Simulation summary

Calculations on chalcopyrite AgAlTe₂ (uniaxial [100] strain of +3%) with HSE06 yield a calculated band gap of 2.1 eV. Experimentally, unstrained AgAlTe2 (I-42d) has a band gap of 2.3 eV.